Computed values

crystal, symmetry, case, theory, remark, result, experimental value
InGa5As6, Pmm2, +2.25% shear strain between [001] and [100], MACE-MPA-0+D3(BJ) (machine-learned potential), -, E_strained − E_unstrained 1.685 meV atom⁻¹; shear stress σs 1.007 GPa, -
Sc3NiC4, Immm, -, LDA, -, volume 10.6 Å³/atom, -
NaTlO, Pnma, at 8 GPa, GGA-PBE, -, orientationally averaged effective hole mass (harmonic average) 1.012 m_0, -
MoRu, P4/mmm, in the unit cell of NbRu, LDA, -, D(E) averaged from about 0.2 eV below to about 0.2 eV above EF 1.554 states/eV per atom; mean magnitude of the group velocity on the Fermi surface 4.058 10⁵ m/s, -
TaVSe5, Pmma, -, LDA, -, volume 23.3 Å³/atom, -
Pd2GeSi, P21/m, +1.5% shear strain between [001] and [100], GGA-PBEsol, -, D(E) averaged from about 0.2 eV below to about 0.2 eV above EF 0.287 states/eV per atom; E_strained − E_unstrained 0.998 meV atom⁻¹; shear stress σs 1.418 GPa, -
cubic GdNiSb, -, -, GGA-PBE, -, largest atomic spin magnetic moment 6.960 Bohr magnetons, -
wurtzite InSb, -, +0.5% biaxial strain parallel to (11-20), MACE-MPA-0 (machine-learned potential), without LO-TO splitting, highest-frequency Γ mode without LO–TO splitting 171 cm⁻¹, "unstrained InSb (F-43m): highest zone-centre phonon = 179.5 cm⁻¹ (300 K, THz-TDS and far-FTIR reflectivity)"
NaBiTi2O6, R3, -, r²SCAN, -, "calculated direct gap Eg,dir 3.188 eV", "Bi0.5Na0.5TiO3 (rhombohedral perovskite, R3c): band gap = 3.07 eV (powder, UV-vis absorption)"
C15 ZrMo2, Fd-3m, +1.6% biaxial strain parallel to (001), vdW-DF-cx, -, volume 18.1 Å³/atom, unstrained ZrMo2 (Fd-3m): volume = 18.20 Å³/atom (diffraction)
wurtzite-derived ZnSiN2, -, -2% biaxial strain parallel to (010), GGA-PBE, -, min. optical phonon freq. at Γ (imag. as negative) 139.7 cm⁻¹; direction-averaged optical dielectric constant 5.099; static refractive index n(0) averaged over directions 2.258, "ZnSiN2 (Pna21): refractive index = 2.18 (film, at 676.4 nm, in the basal plane, TM guided mode, assumed to be n_y)"
ScAlN2, P3m1, +3.6% uniaxial strain parallel to [11-20], GW (G0W0@PBE), -, calculated Eg 3.99 eV, -